rhombohedral ScNa2O6Cl (space group No. 148) by SCAN+rVV10 → volume 9.9 Å³ per atom
Cd3Al3SbAs2Se3 (space group Cm) by PET-MAD-S 1.6 (machine-learned potential) → volume 26.6 Å³ per atom
L12 MnPt3 (space group Pm-3m), -0.8% biaxial strain in the (110) plane by DFT (r2SCAN) → volume 14.8 Å³ per atom [lab value: unstrained MnPt3 (Pm-3m): volume = 14.83 Å³/atom (diffraction)]
K2Na2MgZn3P4 (space group Fmm2), +2% uniaxial strain along [100] by hybrid DFT (HSE06) → volume 22.0 Å³ per atom